How well do first-principles methods describe CsBa2Nb3O10 (P4/mmm)?

Band gap: calculated: r2SCAN 1.89 eV; PBE 1.56 eV; an optimally tuned hybrid with spin-orbit coupling 3.22 eV; HSE06 2.77 eV; evGW0 3.31 eV; DD-r²SCANH with spin-orbit coupling 3.60 eV | lab: 3.25 eV (optical gap, with about 10% of Ba₃Nb₅O₁₅ in the sample, at an unstated temperature, by diffuse reflectance, on a powder)